| formula | symmetry | system | theory | remark | result | measured |
|---|---|---|---|---|---|---|
| orthorhombic PtMo$_{5}$ | Cmmm | - | PET-MAD-S 1.6 (machine-learned potential) | - | formation energy per atom 0.02 eV atom⁻¹ | - |
| Nb3Cu2AuZn6 | Cmmm | - | LDA | doubtful: it includes the strain energy of another functional's geometry | mixing enthalpy with respect to P4/mmm NbCuZn$_{2}$ and P4/mmm NbAuZn$_{2}$ -0.486 meV per atom | - |
| Tl2HfBr6 | C2/m | - | PBEsol | - | mean atomic volume 31.5 Å^3/atom | - |
| NiS2 | P-3m1 | - | r²SCAN+rVV10 | doubtful | lattice constant c 4.874 Å | - |
| tetragonal TiGe$_{3}$ | I4/mmm | - | LDA | - | electronic density of states near the Fermi level (within about 0.2 eV) 0.603 states/eV per atom; Fermi-surface average of v$_{F}$ 4.660 10⁵ m/s | - |
| orthorhombic Si | Pbam | - | PBEsol | - | mean atomic volume 20.8 Å^3/atom | Si (Fd-3m): volume = 20.02 Å³/atom (298 K, diffraction) |
| monoclinic ZnHg$_{3}$SeTe$_{3}$ | Cm | - | PBEsol | without LO-TO splitting | highest-frequency Γ mode without LO–TO splitting 187 cm⁻¹ | - |
| tetragonal Al$_{6}$Ag$_{2}$Fe$_{3}$Mn | I4mm | - | PET-OMat-S (machine-learned potential) | - | formation energy per atom -0.25 eV atom⁻¹ | - |
| tetragonal Sn$_{3}$CuBa | I4mm | - | WC | - | electronic density of states near the Fermi level (within about 0.2 eV) 0.285 states/eV per atom | - |
| bromellite (BeO) | - | +3.6% uniaxial strain along [1-100] | PBEsol | - | calculated energy band gap 7.22 eV | unstrained BeO (bromellite, P63mc): band gap = 10.2 eV |
| tetragonal Y$_{3}$O$_{4}$Br | P4/mmm | - | HSE06 | - | calculated energy band gap 2.88 eV | - |
| rhombohedral Ga$_{3}$RuCaLi | R3m | +0.75% biaxial strain in the (0001) plane | PET-OMAD-S (machine-learned potential) | without LO-TO splitting | highest-frequency Γ mode without LO–TO splitting 351 cm⁻¹ | - |
| tetragonal VNbN | P4/nmm | - | PBEsol | without LO-TO splitting | highest-frequency Γ mode without LO–TO splitting 571 cm⁻¹ | - |
| orthorhombic Co$_{6}$RhPd$_{3}$ | Amm2 | - | PBEsol | - | formation energy per atom 0.07 eV atom⁻¹ | - |
| rhombohedral Zn$_{3}$Cd$_{2}$S$_{2}$Se$_{3}$ | R3m | -2% biaxial strain in the (11-20) plane | r²SCAN | without LO-TO splitting | highest-frequency Γ mode without LO–TO splitting 335 cm⁻¹ | - |
| zinc-blende BeTe | - | - | HSE06+BSE | - | n(589 nm) with excitonic effects 2.989 | refractive index = 2.65 (at 589 nm) |